DFT results

Mo4SeTe7 [P3m1], +0.5% biaxial strain in the (0001) plane | PBE (remark: doubtful) | effective mass of electrons: 0.81 mₑ
Cd5MgS6 [No. 8] | PBE | formation energy from the elements: -0.79 eV atom⁻¹
ZrVC2 [R-3m] | PW91 | electronic DOS in a window of about ±0.2 eV centered on the Fermi energy: 0.464 states/eV per atom | Fermi velocity averaged over the Fermi surface: 3.858 10⁵ m/s
AgAl2NiSn2 [No. 187] | PBEsol (remark: doubtful: it includes the strain energy of another functional's geometry) | formation energy from the elements: 0.06 eV atom⁻¹
PrV4Mn4Co4 [I4/mmm] | PBE | volume per atom: 13.4 Å³ per atom
Ba3Hf3Mg2Sb10 [No. 38] | revPBE | calculated VBM–CBM gap: 0.00 eV
NbS2Se2W [No. 6], +0.75% strain applied along the [010] axis | PBE+D3(BJ) | unit-cell parameter a: 5.664 Å | b-axis lattice constant: 3.304 Å | lattice constant c: 12.39 Å | mass density: 7.141 g/cm³ | average distance from each atom to its closest neighbor: 2.475 Å | min. S–1NN distance: 2.420 Å
AuI6Rb2Sb [No. 123] | PBEsol | formation energy from the elements: -0.88 eV atom⁻¹
ScIn4Al3N8 [Pm] | LDA | effective mass of electrons: 0.19 mₑ
NiPdSi [No. 216] | LDA | volume per atom: 13.7 Å³ per atom
4H-silicon carbide, (0001) biaxial strain, ε = -2.4% | LDA (VWN) | directional harmonic mean hole mass ⟨1/mh*⟩⁻¹: 0.753 mₑ; vs experimental value: unstrained SiC (4H, P63mc): hole mass = 1 m_e (300 K)
T2-Al2C2Mg, (0001) biaxial strain, ε = -1.2% | PBEsol | calculated VBM–CBM gap: 1.70 eV
Li2Zn [P6/mmm] | PBEsol | Debye temperature (elastic): 347.1 K
Cs4BiTaCl12 [P-3m1] | PW91 (remark: doubtful) | effective mass of electrons: 3.68 mₑ
CuPt-ordered GaP0.5As0.5 [No. 160] | PBEsol | speed of sound (shear waves, polycrystal): 3.173 km s⁻¹ | Debye temperature (elastic): 377.7 K
Fe3Ir4NaO12 [No. 71] | PBE+U | maximum spin magnetic moment on a single atom: 3.700 μ_B
L12 Fe3Ge | revTPSS | volume per atom: 11.5 Å³ per atom; vs experimental value: Fe3Ge (P63/mmc): volume = 12.21 Å³/atom (diffraction)
face-centered cubic cobalt | PBE | volume per atom: 11.0 Å³ per atom; vs experimental value: volume = 11.13 Å³/atom (diffraction)
F7FeNa4 [No. 216] | PBE+U | unit-cell parameter a: 9.409 Å
S3SeTiW [No. 156], (0001) biaxial strain, ε = -0.75% | GFN1-xTB (tight binding) | volume per atom: 17.1 Å³ per atom
AlAsInP [No. 25], (001) biaxial strain, ε = -4.5% | PBEsol (remark: doubtful) | static dielectric constant κ: 13.1
silver dithionate (AgSO3) [No. 11] | PBEsol+U+D3 (remark: doubtful) | directional harmonic mean hole mass ⟨1/mh*⟩⁻¹: 1.884 mₑ
GeO6Si2 [No. 21], (100) biaxial strain, ε = +1.2% | PBE0@PBE | calculated VBM–CBM gap: 7.21 eV
ordered InSb0.75P0.25 [No. 215] | PBEsol | calculated Vickers hardness (empirical relation): 3.388 GPa | polycrystalline P-wave velocity: 3.741 km s⁻¹ | speed of sound (shear waves, polycrystal): 2.015 km s⁻¹ | Debye temperature (elastic): 210.7 K
MnSb2W [No. 164], pressure: 4.5 GPa | LAK (remark: doubtful: the k-mesh, or the interpolation on it, may be too coarse) | total DOS at the Fermi energy: 0.829 states/eV per atom | Fermi velocity averaged over the Fermi surface: 3.233 10⁵ m/s | spin polarization P close to the Fermi level: -24.66 %
AgCo [No. 187] | WC | magnetic moment: 0.88 μ_B/atom
wurtzite cadmium telluride, (0001) biaxial strain, ε = +0.5% | Stillinger-Weber (force field) | strain energy per atom: 0.427 meV/atom | mean biaxial stress (tension positive): 0.401 GPa
InMn2NaTe4 [No. 121], +3% strain applied along the [110] axis | PBE | mean lateral strain ε_lat: -1.187 %
Li3PS2Se2 [P21] | PBE | volume per atom: 21.8 Å³ per atom
indium nitride (InN) | GFN1-xTB (tight binding) | volume per atom: 17.4 Å³ per atom; vs experimental value: volume = 15.39 Å³/atom (diffraction)
FeSi-type cobalt monosilicide, (001) biaxial strain, ε = +1% | AM05 (remark: without LO-TO splitting) | top zone-centre optical mode: 449 1/cm; vs experimental value: unstrained CoSi (P213): highest zone-centre phonon = 420 cm⁻¹ (single crystal, infrared reflectivity)
ClF2K [No. 166] | PBEsol | mass density: 2.691 g/cm³ | average distance from each atom to its closest neighbor: 2.082 Å | unit-cell parameter a: 5.108 Å | lattice constant c: 9.220 Å | ⟨dNN⟩ (K site, 2-fold coordination): 2.751 Å